Simulation summary

formula  symmetry  case  method  remark  result  observed
orthorhombic TaAu  No. 59  -  r2SCAN  -  electron-phonon resistivity at 300 K 23.1 μΩ-cm  -
Ga3BNP3  Cm  on the lattice of Ga3BNAs3  PBEsol  without LO-TO splitting  highest optical phonon frequency at Γ 733 cm⁻¹  -
orthorhombic In2Ga3BP6  No. 25  -  HSE06  -  conduction-band effective mass 0.38 m0  -
cubic SrAl2O4  No. 227  -  r2SCAN+rVV10  -  conduction-band effective mass 0.35 m0  -
orthorhombic ZrIrCu  No. 63  at a pressure of 15 GPa  r2SCAN+D3(BJ)-ATM+SOC  -  cell volume per atom 15.2 A^3/atom  -
ω-Nb  -  -  GFN1-xTB (tight binding)  -  cell volume per atom 19.8 A^3/atom  Nb (Im-3m): volume = 18.56 Å³/atom (diffraction)
orthorhombic Co2N  No. 58  shear strain of +3.6% between the [010] and [100] directions  PBEsol  -  DOS within ~0.2 eV of E_F 0.877 states/eV per atom; energy relative to the unstrained structure 5.758 meV per atom; shearing stress 5.824 GPa  -
tetragonal ordered In0.5Al0.5P0.25Sb0.75  No. 115  -  PBEsol  -  transverse wave speed c_T in a polycrystalline solid 2.380 km/s; θ_D from the mean sound velocity 255.7 K  -
rhombohedral ordered GeS0.25Se0.25Te0.5  No. 160  at a pressure of 6 GPa  PBEsol  -  min. optical phonon freq. at Γ (imag. as negative) -39.31 cm⁻¹  -
trigonal Sn3Ge8Si  No. 156  shear strain of +2.25% between the [11-20] and [0001] directions  PBEsol  -  theoretical bandgap 0.00 eV  -
orthorhombic ordered ZrNbSn0.5Ge0.5  No. 63  -  r2SCAN+SOC  doubtful: the cell and its end members may not have kept one structure  excess enthalpy over a mechanical mixture of I4/mmm ZrNbSn and I4/mmm ZrNbGe 35.50 meV per atom  -
orthorhombic Nb11Os  No. 71  at a pressure of 12 GPa  optPBE-vdW  -  theoretical bandgap 0.00 eV  -
orthorhombic InAl2SbAs2  No. 71  -  r2SCAN  without LO-TO splitting  highest optical phonon frequency at Γ 253 cm⁻¹  -
tetragonal Mg3Y2Mn  No. 123  -  r2SCAN  doubtful: it relaxed to a cell whose proportions differ from the given one's by over 8%  transverse wave speed c_T in a polycrystalline solid 2.694 km/s; θ_D from the mean sound velocity 306.3 K  -
stibnite Sb2S3  Pnma  +3% biaxial strain in the (001) plane  r2SCAN+D3(BJ)  without LO-TO splitting  highest optical phonon frequency at Γ 341 cm⁻¹  -
cubic MgCuNiAl  No. 216  -  PET-OMat-S (machine-learned potential)  -  E_f -0.30 eV/atom  -
trigonal Li2GeSTe2  No. 156  -  HSE06  -  theoretical bandgap 0.00 eV  -
9R-BaRuO3  -  -  BEEF-vdW  -  theoretical bandgap 0.00 eV  -
trigonal BaAg2Te2  No. 164  -  PET-OMat-S (machine-learned potential)  without LO-TO splitting  highest optical phonon frequency at Γ 113 cm⁻¹  -
tetragonal HfCu5Al4  No. 123  -  PBEsol  -  min. optical phonon freq. at Γ (imag. as negative) 68.79 cm⁻¹  -
cubic Mg2TiSe4  No. 227  at a pressure of 1.5 GPa  r2SCAN  -  theoretical bandgap 1.61 eV  -
trigonal Ta2Mo  No. 164  -  PBEsol  -  ρ_0λ within the basal plane 5.968 10⁻¹⁶ Ω m²; product of resistivity and electron mean free path along the c direction 6.649 10⁻¹⁶ Ω m²; Poisson's ratio (Hill) 0.387; isotropic aggregate V_P 4.493 km/s; transverse wave speed c_T in a polycrystalline solid 1.933 km/s; θ_D from the mean sound velocity 254.1 K  -
Y5In  P4/mmm  -  SevenNet-0 (machine-learned potential)  -  G_Hill 5.77 GPa; Hill Young's modulus E_H 16.59 GPa; single-crystal elastic constant C11 51.45 GPa; single-crystal elastic constant C12 43.80 GPa; single-crystal elastic constant C13 39.83 GPa; single-crystal elastic constant C33 47.83 GPa  -
LaPdSn  P-62m  +4.5% uniaxial strain along [11-20]  rSCAN  -  theoretical bandgap 0.00 eV  -
tetragonal HfMnRu2  No. 123  -  r2SCAN-L  -  net spin moment 0.84 μB/atom  -
orthorhombic Ti4ZnPd  No. 65  -  HISS  -  cell volume per atom 16.0 A^3/atom  -
tetragonal LaYIn2Sc4Te4  No. 107  -  r2SCAN  -  E_f -0.76 eV/atom  -
rhombohedral PbCaS2  No. 166  -  PBEsol  -  static dielectric constant ε_0 26.6  -
triclinic ordered ZnGePSb0.5As0.5  No. 1  under biaxial strain of +1.6% in the (001) plane  HSE06  -  distance from Zn to its farthest first-shell neighbor 2.638 Å; (001) out-of-plane strain -1.484 %  -
tetragonal Ba2AuTlO4  No. 123  -  r2SCAN  -  E_f -1.75 eV/atom  -
Y10PN  P2/m  -  HISS  -  theoretical bandgap 0.00 eV  -
orthorhombic ordered Zn0.25Cd0.75S0.25Se0.5Te0.25  No. 38  -  HSE06  doubtful: it includes the strain energy of another functional's geometry  excess enthalpy over a mechanical mixture of Amm2 Cd4SSe2Te and Amm2 Zn4SSe2Te 41.61 meV per atom  -